Q: What does DSH give for Li₂TiF₆ (#162)?
A: The computed energy band gap is 10.53 eV.

Task: estimate the HSE06 result for LiSi₂P₃ (#44).
Answer: computed energy band gap 0.76 eV

Task: estimate the HSE06 result for VP₂ (#12).
Answer: computed energy band gap 0.00 eV

Task: estimate the r2SCANh result for Al₂Ga₂PAs₂Sb (#1).
Answer: computed energy band gap 1.74 eV

Q: What does HSE06 give for VHfTaC₃ (#44)?
A: The computed energy band gap is 0.00 eV.

Q: What does HSE06 give for CsNaOsO₄ (#82) (lattice fixed to that of RbNaOsO₄)?
A: The computed energy band gap is 2.52 eV.

Q: What does HSE06 give for La₄Zn₂O (#139)?
A: The computed energy band gap is 0.00 eV.

Experimentally, unstrained Ag2CdSiS4 (Pmn21) has a band gap of 2.56 eV (powder, diffuse reflectance).
Task: estimate the HSE06 result for Ag₂CdSiS₄ (#31) (-0.8% (010) biaxial strain).
Answer: computed energy band gap 2.23 eV

Task: estimate the HSE06 result for AuCu₂PSe₄ (#121).
Answer: computed energy band gap 0.93 eV

Task: estimate the r²SCAN result for CaMgPb (#62).
Answer: computed energy band gap 0.00 eV

Q: What does EV93 give for SrPb₂O₂I₂ (#12)?
A: The computed energy band gap is 2.83 eV.

In the lab, BeO (bromellite, P63mc) shows a band gap of 10.2 eV.
Q: What does HSE06 give for zinc-blende BeO?
A: The computed energy band gap is 8.68 eV.

Task: estimate the rev-vdW-DF2 result for ordered Sn₀.₁₂₅Si₀.₈₇₅ (#121).
Answer: computed energy band gap 0.45 eV

When unstrained SiC (4H, P63mc) is measured, the band gap is 3.27 eV (indirect, exciton gap).
Q: What does GFN1-xTB (tight binding) give for 4H-SiC (uniaxial [112̄0] strain of +2.4%, laterally clamped)?
A: The computed energy band gap is 2.35 eV.

Task: estimate the r2SCAN+rVV10 result for ordered Zn₀.₅Cd₀.₅Te (#156).
Answer: computed energy band gap 0.00 eV

Task: estimate the PBEsol result for Ba₂LaSbO₆ (#225) (remark: doubtful).
Answer: computed energy band gap 4.17 eV